formula & space group & system & method & remark & result & observed \\
\hline
tetragonal CdIn2Se4 (101) & I-42m & 5.3 Å film & DFT (PBE) & - & electron affinity (EA) 4.52 eV & - \\
tetragonal TiNb2CN2 & I4mm & V_N⁰ (next to 2 Nb and 4 Ti), 30-atom cell & DFT (PBE) & - & electronic DOS in a window of about ±0.4 eV centered on the Fermi energy 0.407 states/eV per atom & - \\
trigonal ordered GaTe0.25Se0.25S0.5 & P3m1 & - & PBE+D3(BJ) & - & cell length a 3.781 Å; length of lattice vector c 15.74 Å & - \\
trigonal PbBr2 & P3m1 & two-dimensional structure, 1 layer & HSE06@PBE & - & calculated band gap 3.60 eV & bulk PbBr2 (Pnma): band gap 4.23 eV (from exciton spectrum) \\
monoclinic ordered W0.25Mo0.75 & P2/m & - & DFT-LDA & - & electronic DOS in a window of about ±0.4 eV centered on the Fermi energy 0.622 states/eV per atom & - \\
chalcopyrite LiInTe2 & I-42d & - & DFT (PBEsol) & - & incompressibility 26 GPa & - \\
SnSb2Te4 & - & sheet, under +1% of biaxial strain in its plane & rVV10 & - & E_vac − E_VBM 5.03 eV & - \\
orthorhombic ZnGeN2 (100) & Pna21 & 11.0 Å film & DFT (PBE) & - & E_vac − E_VBM 5.48 eV & - \\
tetragonal SrMgInAg & I4/mmm & - & DFT (PBEsol) & - & volume 24.6 Å³/atom & - \\
cubic KCdF3 & - & - & PET-MAD-S 1.6 (machine-learned potential) & - & volume 16.8 Å³/atom & KCdF3 (Pnma): volume 16.13 Å³/atom (diffraction) \\
C49 TiSi2 & Cmcm & (001) surface, 7.2 Å film & DFT (PBEsol) & - & WF 4.49 eV & TiSi2 (Fddd): work function 3.95 eV \\
hexagonal ordered Hf0.5Zr0.5 (11-20) & P-6m2 & 9.5 Å film & MS2 & doubtful & electronic DOS in a window of about ±0.2 eV centered on the Fermi energy 0.760 states/eV per atom & - \\
trigonal ordered In0.5Ga0.5S0.25Se0.75 & P3m1 & - & PBE+D3(BJ) & - & cell length a 3.851 Å; length of lattice vector c 16.26 Å & - \\
cubic Mg2AuCd (110) & Fm-3m & 9.4 Å film & RPBE & - & electronic DOS in a window of about ±0.2 eV centered on the Fermi energy 0.324 states/eV per atom & - \\
monoclinic ordered GaAs0.8Sb0.2 & Cm & V_As⁰ (site 2 of 4), 30-atom cell & r2SCAN meta-GGA & - & mean radial displacement of the defect's first coordination shell (positive outward) -0.218 Å; largest displacement magnitude among host-lattice atoms 0.666 Å & - \\
beta-Ge3N4 (0001) & - & 7.7 Å film & r2SCAN meta-GGA & - & electron affinity (EA) 5.11 eV & - \\